K5CuSb2 (R-3m), start: r²SCAN by G0W0 from r²SCAN → least direct gap by G0W0 from r2SCAN 2.01 eV, excess of the least direct gap over the band gap by G0W0 from r2SCAN 0.15 eV
beta-Mg3As2 (P-3m1), start: r²SCAN by G0W0 from r²SCAN → least direct gap by G0W0 from r2SCAN 2.16 eV, excess of the least direct gap over the band gap by G0W0 from r2SCAN 0.19 eV; vs experimental value: Mg3As2 (cubic, Ia-3): band gap = 2.6 eV
RbNbWO6 (Ima2) by G0W0 from r²SCAN → least direct gap by G0W0 from r2SCAN 4.64 eV, excess of the least direct gap over the band gap by G0W0 from r2SCAN 0.17 eV
NaAg3S2 (Fd-3m), start: r²SCAN by G0W0 from r²SCAN → least direct gap by G0W0 from r2SCAN 2.11 eV, excess of the least direct gap over the band gap by G0W0 from r2SCAN 0.00 eV
LiAlTe2 (I-42d), start: r²SCAN by G0W0 from r²SCAN → least direct gap by G0W0 from r2SCAN 3.73 eV, excess of the least direct gap over the band gap by G0W0 from r2SCAN 0.00 eV
KAcF4 (P-6) by G0W0 from r²SCAN → least direct gap by G0W0 from r2SCAN 10.72 eV, excess of the least direct gap over the band gap by G0W0 from r2SCAN 0.02 eV
LuNbO4 (P2/c) by G0W0 from r²SCAN → least direct gap by G0W0 from r2SCAN 5.66 eV, excess of the least direct gap over the band gap by G0W0 from r2SCAN 0.25 eV
SrHCl (P4/nmm) by G0W0 from r²SCAN → least direct gap by G0W0 from r2SCAN 6.41 eV, excess of the least direct gap over the band gap by G0W0 from r2SCAN 0.00 eV
AgRhP2Se6 (P2/c) by G0W0 from r²SCAN → least direct gap by G0W0 from r2SCAN 1.98 eV, excess of the least direct gap over the band gap by G0W0 from r2SCAN 0.11 eV
Rb2C2O4 (Cmmm), start: r²SCAN by G0W0 from r²SCAN → least direct gap by G0W0 from r2SCAN 6.90 eV, excess of the least direct gap over the band gap by G0W0 from r2SCAN 0.14 eV
SnGeSe2 (P21/m) by G0W0 from r²SCAN → least direct gap by G0W0 from r2SCAN 1.72 eV, excess of the least direct gap over the band gap by G0W0 from r2SCAN 0.35 eV
NaInSe2 (R-3m) by G0W0 from r²SCAN → least direct gap by G0W0 from r2SCAN 2.46 eV, excess of the least direct gap over the band gap by G0W0 from r2SCAN 0.18 eV
Li5NS (P4/mmm), start: r²SCAN by G0W0 from r²SCAN → least direct gap by G0W0 from r2SCAN 4.28 eV, excess of the least direct gap over the band gap by G0W0 from r2SCAN 1.11 eV
Li2NiO2 (Immm), start: r²SCAN by G0W0 from r²SCAN → least direct gap by G0W0 from r2SCAN 3.16 eV, excess of the least direct gap over the band gap by G0W0 from r2SCAN 0.25 eV
BaAuTeF (Cmme), start: r²SCAN by G0W0 from r²SCAN → least direct gap by G0W0 from r2SCAN 2.76 eV, excess of the least direct gap over the band gap by G0W0 from r2SCAN 0.01 eV
YBiTe3 (R-3m), start: r²SCAN by G0W0 from r²SCAN → least direct gap by G0W0 from r2SCAN 1.53 eV, excess of the least direct gap over the band gap by G0W0 from r2SCAN 0.28 eV
LiBaF3 (Pm-3m), start: r²SCAN by G0W0 from r²SCAN → least direct gap by G0W0 from r2SCAN 10.88 eV, excess of the least direct gap over the band gap by G0W0 from r2SCAN 0.00 eV; vs experimental value: optical gap = 10.08 eV (single crystal, VUV absorption edge)
SnBrF (Pnma) by G0W0 from r²SCAN → least direct gap by G0W0 from r2SCAN 4.59 eV, excess of the least direct gap over the band gap by G0W0 from r2SCAN 0.24 eV
KCaCl3 (R-3) by G0W0 from r²SCAN → least direct gap by G0W0 from r2SCAN 8.83 eV, excess of the least direct gap over the band gap by G0W0 from r2SCAN 0.00 eV
KH (Fm-3m), start: r²SCAN by G0W0 from r²SCAN → least direct gap by G0W0 from r2SCAN 6.32 eV, excess of the least direct gap over the band gap by G0W0 from r2SCAN 0.00 eV
BaSiF6 (R-3m), start: r²SCAN by G0W0 from r²SCAN → least direct gap by G0W0 from r2SCAN 12.76 eV, excess of the least direct gap over the band gap by G0W0 from r2SCAN 0.00 eV
YP5 (P21/m) by G0W0 from r²SCAN → least direct gap by G0W0 from r2SCAN 1.38 eV, excess of the least direct gap over the band gap by G0W0 from r2SCAN 0.61 eV
TlGaO2 (I-42d), start: r²SCAN by G0W0 from r²SCAN → least direct gap by G0W0 from r2SCAN 3.97 eV, excess of the least direct gap over the band gap by G0W0 from r2SCAN 0.00 eV
Li2ScTa2N5 (C2/m), start: r²SCAN by G0W0 from r²SCAN → least direct gap by G0W0 from r2SCAN 1.36 eV, excess of the least direct gap over the band gap by G0W0 from r2SCAN 0.16 eV